Simulation summary

fcc cobalt metal, alternating spin-up and spin-down (111) planes / MS2 / density of states within about 0.4 eV of the Fermi energy: 1.057 states/eV per atom / largest atomic spin magnetic moment: 1.247 Bohr magnetons; vs observed: Co (cubic close-packed (fcc), nanocrystalline, Fm-3m): ordered moment = 1.8 μB (film, 21.6 nm, for Co, 300 K, SQUID magnetometry)
Nb$_{3}$MoS$_{8}$ (space group Cm, no. 8), +2.4% (100) biaxial strain / PBE / density of states within about 0.4 eV of the Fermi energy: 0.530 states/eV per atom
stage-1 rubidium graphite, uniaxial [010] strain of -1.2% / r2SCAN (remark: doubtful) / density of states within about 0.4 eV of the Fermi energy: 0.174 states/eV per atom
HfTi$_{5}$C$_{3}$N$_{3}$ (space group Cm, no. 8), +1.2% (100) biaxial strain / vdW-DF-cx / density of states within about 0.4 eV of the Fermi energy: 0.313 states/eV per atom